Calculated properties

Calculations on the (0001) surface of KSc6Zr2N9 (space group P-3m1) with DFT (r2SCAN) (remark: may be polar) yield an E_surf of 2.19 J m-2.
Calculations on zinc-blende beryllium sulfide (space group F-43m) with DFT (r2SCAN) yield a modulus of rigidity of 70 GPa and a tensile modulus of 169 GPa.
Calculations on Li2MgHfZrN4 (space group P2/c) with DFT (r2SCAN) yield a modulus of rigidity of 129 GPa and a tensile modulus of 307 GPa.
Experimentally, BaRuO3 (3C cubic perovskite, Pm-3m) has a saturation moment per atom of 0.16 μB. With DFT (r2SCAN), we obtain for six-layer hexagonal barium ruthenate a maximum local moment m_max of 1.15 μ_B, a magnetization of 0.35 T, a spin polarization ratio at the Fermi energy (absolute value) of 100 % and a ferromagnetic stabilization energy relative to the lowest competing magnetic order of 15 meV per magnetic atom.
With r2SCAN+rVV10, we obtain for monoclinic Ac4TeSeS4 (space group P2/m) an atomic volume of 31.9 Å3/atom.
With DFT (r2SCAN), we obtain for monoclinic TaHfSc2NaN5 (space group Cm) an E_form of -1.73 eV per atom.
Calculations on SrPt4P6 (space group C2/m) with DFT (r2SCAN) yield a net magnetic moment μ of 0.00 Bohr magnetons per atom.
With DFT (r2SCAN), we obtain for orthorhombic TiZrHfSi4SbSe (space group Pmm2) an atomic volume of 18.1 Å3/atom.
Calculations on monoclinic MoTa3PaY11O28 (space group P2) with DFT (r2SCAN) yield an E_form of -3.64 eV per atom.
With hybrid DFT (HSE06), we obtain for trigonal AlGeTe (space group P3m1) a calculated smallest direct gap of 1.39 eV and a calculated Eg^SOC of 1.18 eV.
With DFT (r2SCAN), we obtain for Pd2GaSn3 (space group R3m) a theoretical density of 8.31 g cm⁻³, a formation energy with respect to competing phases of 31 meV/atom, a cohesive energy of the solid of 3.83 eV per atom and a D(EF) of 0.36 per eV per atom.
Experiment gives YIr (Pm-3m) a formation enthalpy of -132 kJ/mol (powder, direct synthesis calorimetry at 1473 K). With DFT (r2SCAN), we obtain for B2 YIr (space group Pm-3m) an E_form of -0.86 eV per atom.